Computed values

## CsCu2Cl3 (space group Cmcm), +4.5% biaxial strain in the (001) plane
PBE0 results
calculated smallest direct gap: 4.400 eV
expt.: CsCu2Cl3 (Cmcm): optical gap 4.33 eV (film, 90 K, optical absorption)

## PbSnSeTe (space group P4/mmm), -1% biaxial strain in the (001) plane
PET-OMat-S (machine-learned potential) results
strain energy: 2.314 meV per atom
mean in-plane normal stress in the tension-positive convention: -1.201 GPa

## GeSi$_5$N$_8$ (space group I-4, tetragonal), +4.5% biaxial strain in the (100) plane
r²SCAN results
remark: without LO-TO splitting
highest Γ-point phonon frequency: 904 cm-1

## Mg2CdZnO4 (space group Pm), +0.8% biaxial strain in the (001) plane
PBEsol results
remark: doubtful
total (electronic + ionic) dielectric constant: 8.2

## Sn$_3$SSe$_5$ (space group R3, rhombohedral), -1.5% biaxial strain in the (0001) plane
LAK results
calculated band gap: 1.17 eV
expt.: unstrained Sn3SSe5 (alloy, P-3m1): optical gap 1.41 eV (300 K, piezoreflectance)

## titanium molybdenum nitride TiMoN$_2$ (space group P-3m1, trigonal), on the lattice of HfMoN2
PBEsol results
calculated band gap: 0.00 eV

## lanthanum titanium gallium oxide La$_2$TiGaO$_6$ (space group P4/mmm, tetragonal), at 5 GPa
PBEsol results
electronic DOS g(E$_F$): 0.350 states/eV per atom
maximum local spin moment: 0.310 μ_B

## BaSrTi2O6 (space group P4mm)
r²SCAN results
V/N: 12.5 Å³/atom

## cubic LaAlO$_3$ (space group Pm-3m, cubic), +1.5% uniaxial strain along [111]
PBEsol results
lattice parameter a: 3.783 Å
theoretical density: 6.562 g/cm³
nearest-neighbor distance averaged over all atoms: 2.045 Å
shortest O–neighbor distance in the first coordination shell: 1.891 Å
longest O–neighbour distance in the first coordination sphere: 1.891 Å
average transverse strain: -0.285 %
expt.: unstrained LaAlO3 (E2_1 (perovskite type), Pm-3m): a = 3.79 Å (listed as cubic, diffraction); unstrained LaAlO3 (pseudocubic perovskite, R-3c): density 6.51 g/cm³ (single crystal, 298 K)

## anatase-type ZrO$_2$ (space group I4$_1$/amd, tetragonal)
LDA results
calculated band gap: 3.85 eV
expt.: ZrO2 (P21/c): band gap 5.5 eV

## Al2PAs (space group R3m), -0.5% uniaxial strain along [1-100]
PBEsol results
lowest Γ-point phonon frequency excluding acoustic modes (imaginary reported as negative): 84.79 cm-1
orientationally averaged electronic relative permittivity ε$_r$,∞: 8.891
static refractive index n(0) averaged over directions: 2.982

## niobium oxide NbO$_2$ (space group Pbca, orthorhombic), +2% biaxial strain in the (001) plane
MACE-MPA-0 (machine-learned potential) results
V/N: 11.6 Å³/atom
expt.: unstrained NbO2 (I41/a): volume 11.72 Å³/atom (diffraction)

## intermetallic FeNi (space group Pmmn, orthorhombic)
SevenNet-l3i5 (machine-learned potential) results
remark: doubtful: it relaxed to a cell whose proportions differ from the given one's by over 8%
formation enthalpy: -0.06 eV/atom

## sodium lanthanum ruthenium oxide NaLaRu$_2$O$_6$ (space group I-42m, tetragonal)
RPBE results
average DOS within approximately ±0.2 eV of the Fermi level: 0.519 states/eV per atom
spin polarization P close to the Fermi level: -36.81 %
maximum local spin moment: 1.277 μ_B

## A15 V$_3$Ir (space group Pm-3n, cubic)
SevenNet-0 (machine-learned potential) results
V/N: 13.7 Å³/atom
expt.: volume 13.70 Å³/atom (diffraction)

## HfTa2W2C5 (space group Imm2), -1.2% uniaxial strain along [010]
r²SCAN results
longest W–neighbour distance in the first coordination sphere: 2.222 Å
average transverse strain: 0.237 %

## InAlP2 (space group Cm)
r2SCAN+rVV10 results
formation enthalpy: -0.53 eV/atom

## tungsten molybdenum nitride WMo$_2$N$_3$ (space group P6$_3$/mmc, hexagonal), at 7.5 GPa
PBE results
calculated band gap: 0.00 eV

## magnesium zinc oxide MgZn$_3$O$_4$ (space group Pmm2, orthorhombic), -3% biaxial strain in the (001) plane
PBEsol results
calculated smallest direct gap: 1.098 eV
expt.: Mg0.25Zn0.75O (alloy, wurtzite, P63mc): band gap 3.8 eV (film, 300 K, optical absorption)

## Cd$_4$Zn$_2$S$_3$Se$_3$ (space group P3m1, trigonal)
Stillinger-Weber (force field) results
V/N: 24.5 Å³/atom

## hafnium oxide HfO$_2$ (space group P4$_2$/nmc, tetragonal)
GW (G0W0@LDA) results
calculated band gap: 6.55 eV
expt.: HfO2 (phase not stated): band gap 5.68 eV

## ZrGeO$_4$ (space group Cmmm, orthorhombic), at 6 GPa
rigid-ion Morse (force field) results
V/N: 10.8 Å³/atom
expt.: ZrGeO4 (I41/a) at ambient pressure: volume 10.41 Å³/atom (diffraction)

## lead mercury selenide PbHgSe$_2$ (space group R-3m, rhombohedral), at 1.5 GPa
LAK results
V/N: 27.6 Å³/atom

## intermetallic CoAgZn$_2$ (space group P4/mmm, tetragonal), -1% biaxial strain in the (001) plane
PBE results
remark: doubtful
average DOS within approximately ±0.2 eV of the Fermi level: 0.568 states/eV per atom